How well do first-principles methods describe LaB2O4Cl (P-1)?

### Volume
| source | value | notes |
|---|---|---|
| PBEsol | 13.27 Å³/atom | calculated |
| PBE | 13.92 Å³/atom | calculated |
| MACE-MPA-0 (machine-learned potential) | 14.04 Å³/atom | calculated |
| r2SCAN+rVV10 | 13.35 Å³/atom | calculated |
| AM05 | 13.44 Å³/atom | calculated |
| PBEsol+D3 | 12.99 Å³/atom | calculated |
| r2SCAN | 13.57 Å³/atom | calculated |
| experiment | 13.53 Å³/atom | diffraction |